Calculated properties

formula; space group; system; expt.; method; remark; calculated band gap E_g [eV]
c-ZrO2; -; under 5 GPa; ZrO2 (cubic fluorite, Fm-3m) at ambient pressure: band gap 5.8 eV (indirect); HSE06@PBE; -; 5.38
Ba2SnPbO6; P4/mmm; at 5 GPa; -; HSEsol; doubtful: the step to a band edge, which was taken from another method's bands, may not hold here; 0.92
AlN; -; -; band gap 6.2 eV (2H, direct); LDA; -; 4.64
trigonal ZrSSe; P3m1; -; ZrSSe (P-3m1): band gap 1.46 eV (single crystal, n-type, approximate); r²SCAN+rVV10; -; 0.91
rhombohedral NaMoSO; R3m; biaxial ε_∥ = -1%, (0001) plane; -; GGA-PBEsol; -; 0.00
hexagonal CoSe; P63/mmc; under 1.5 GPa; -; GGA-PBEsol; -; 0.00
cubic Hf4Ni7Ge6; Im-3m; biaxial ε_∥ = +4.5%, (001) plane; -; r²SCAN; -; 0.00
tetragonal CaMgNH; I41md; -; -; PBE0@PBE; -; 3.44
monoclinic Na3Ag2Cl5; C2/m; -; -; PBE+D3; -; 2.49
ordered HfSnS0.5Se3.5; -; nanosheet; -; GGA-PBE; -; 0.00
rhombohedral PbSb2O6; R-3m; under 4.5 GPa; PbSb2O6 (P-31m) at ambient pressure: band gap 3.54 eV (powder, UV-vis diffuse reflectance); B3LYP; -; 3.93
rhombohedral Zr3N2; R3m; -; -; LDA; -; 0.00
c-HfO2; -; -; HfO2 (phase not stated): band gap 5.68 eV; GW (G0W0@LDA); -; 5.61
rhombohedral ordered In0.6Al0.4P; R3m; -; In0.6Al0.4P (alloy, P63mc): band gap 2.23 eV (nanostructure, 300 K, photoluminescence); GGA-PBE; -; 1.18
monoclinic GaLuO3; Cm; -; -; PBE+D3; doubtful: the cells may differ in a second way, such as a distortion that only some of them made, so their differences needn't come from the stated change; 2.53
tetragonal KLaHf2O6; I-42m; +3% strain along the [001] axis, no transverse cell relaxation; -; vdW-DF; -; 3.56
2H-NbSe2; P63/mmc; +1% biaxial strain in the (0001) plane; unstrained NbSe2 (P63/mmc): band gap 0 eV (a metal, no gap); r²SCAN+D3(BJ); -; 0.00
TiSiO4; F-43m; -; -; GW (G0W0@LDA); -; 7.11
MgZnO2; R3m; +1.2% biaxial strain in the (0001) plane; Mg0.5Zn0.5O (alloy): band gap 4.5 eV (film); PBEsol+D3(BJ); -; 1.62
orthorhombic ordered Al0.875Ga0.125P0.5As0.5; Pmm2; -; -; GGA-PBE; -; 1.28
rhombohedral Mn3PO7; R3m; -; -; GGA-PBEsol; -; 0.00
cubic MoSTe; F-43m; -; -; HSE; -; 0.00
tetragonal YPt2InP; P4/nmm; under 15 GPa; -; LAK; -; 0.00
double perovskite Ba2YNbO6; -; in the unit cell of Ba2ScNbO6; unstrained Ba2YNbO6 (Fm-3m): band gap 3.8 eV (powder, diffuse reflectance); LDA; -; 3.08
SnSi3Ge4; I212121; -; -; GLLB-SC; -; 0.72
tetragonal Mg6Zn2BN; P4/mmm; -; -; HSE; -; 0.00
hexagonal LaNiSnH2; P63/mmc; +3% strain applied along the [0001] axis; -; LDA; -; 0.00
trigonal HfSn2O6; P-3m1; -; -; GGA-PBE; -; 1.47
cuprite Cu2O; -; +1.5% strain applied along the [001] axis; unstrained Cu2O (cuprite, Pn-3m): band gap 2.2 eV; GW (G0W0@PBE); -; 1.26
Ta5C3Si2; C2/m; at 3 GPa; -; GGA-PBEsol; -; 0.00
cubic ordered Al0.75Ga0.25As; P-43m; biaxial ε_∥ = -2.25%, (111) plane; unstrained Al0.75Ga0.25As (alloy, F-43m): band gap 2.0 eV (300 K, indirect, Schottky barrier photoresponse); HSE; -; 1.82
monoclinic ordered AuGa1.5Al0.5P3; Cm; -; -; PBE+D3; -; 0.00